Calculated properties

formula  symmetry  system  experiment  method  remark  result
SnGeS4  I-4  Bi substituting for Ge, 1 in 5  -  PBEsol  -  net spin moment of the cell 1 μB; largest spin moment on one atom 0.125 μB
VIr3  Pm-3m  neutral H interstitial, 32-atom cell  -  r2SCAN  -  density of states within about 0.4 eV of the Fermi level 0.584 states/eV per atom
Hf-Zr-Al-Ga compound Hf₈Zr₄AlGa₃  Fmm2  -  -  r2SCAN  -  mean distance from Ga to its 12 nearest neighbours 3.072 Å
Mg4SiGe  P4/mmm  (101) surface, 10.9 Å film  -  HSE03  -  calculated band gap 0.72 eV
TiZrN₂I₂  Pmm2  freestanding sheet, 1-layer slab  -  r2SCAN+rVV10  doubtful  electron affinity 4.95 eV
Bi₄Sb₂Se₆Te₃  -  freestanding sheet  -  PBEsol  doubtful: it includes the strain energy of another functional's geometry  formation energy -0.23 eV/atom
indium gallium phosphide InGa₃P₄  R3m  Cd_{Ga} center (site 3 of 3), +3% (0001) biaxial strain ({111} of the parent cubic lattice), 1 out of 12 replaced  -  vdW-DF-C09  doubtful: it includes the strain energy of another functional's geometry  substitution energy 1.36 eV
NiAs-type BiNi  P63/mmc  (10-10) surface, 7.1 Å film  -  PBEsol  -  density of states within about 0.2 eV of the Fermi level 0.926 states/eV per atom
SnCdMgSiO₆  R3  -  -  PBE  -  calculated widest gap near the Fermi level 2.423 eV; calculated gap between filled and empty levels 2.423 eV
MoGeSi  I4mm  (110) surface plane, 9.3-Å-thick slab  -  optB88-vdW  -  work function 4.41 eV
GaCrS₂Br₂  Pmm2  freestanding sheet, 1-layer slab  -  LDA  -  electron affinity 5.71 eV
palladium tantalum niobium sulfide PdTaNbS₆  Cm  -  -  rev-vdW-DF2  -  density of states within about 0.4 eV of the Fermi level 0.159 states/eV per atom
gallium sulfide GaS  R-3m  -  GaS (hexagonal, P63/mmc): formation enthalpy = -209.2 kJ/mol (298 K)  PBE+D3(BJ)  -  formation energy -0.73 eV/atom
yttrium scandium nitride YSc₄N₅  Immm  -  -  LDA  doubtful: it includes the strain energy of another functional's geometry  formation energy -2.47 eV/atom
InGa2PAs2  P3m1  (11-20) surface, 4.1 Å film  -  PBE0  -  calculated smallest direct gap 3.152 eV
cadmium chloride CdCl₂  R-3m  -  band gap = 6.4 eV (single crystal, near-normal-incidence reflectance)  HSE06@PBE  -  calculated band gap 4.71 eV
cubic BAs  F-43m  neutral B-on-As antisite, 32-atom cell, As-rich  -  LDA  doubtful: it includes the strain energy of another functional's geometry  formation energy 2.86 eV
Ge₂SSe  Pmn2₁  -  Ge2SSe (alloy, Pnma): band gap = 1.28 eV (optical absorption)  HSE06@PBE  -  calculated widest gap near the Fermi level 1.295 eV; calculated gap between filled and empty levels 1.295 eV
MoTe₄Br  P-1  freestanding sheet, 1-layer slab  -  HSE06  -  ionization energy 5.57 eV
Ga3AlSb2As2  P-4m2  Pb substituting for Al, 1 in 4  -  MACE-MPA-0 (machine-learned potential)  -  substitution energy 0.98 eV
GaAl2As3  P3m1  Si substituting for Ga, 11.1% Si  -  r2SCAN  -  lattice constant a 4.019 Å; lattice constant c 9.790 Å; mean distance from the doped site to its 4 nearest neighbours 2.409 Å; change in volume per atom -0.054 %
ScSbTe₃  -  freestanding sheet  -  PBE  -  electron affinity 4.85 eV
strontium chromium nitride Sr₃CrN₃  P6₃/m  (0001) surface plane, 5.3-Å-thick slab  -  r2SCAN  doubtful  ionization energy 2.27 eV
potassium magnesium arsenide KMgAs  P6₃mc  (11-20) surface plane, 6.7-Å-thick slab  -  PBE  -  ionization energy 3.69 eV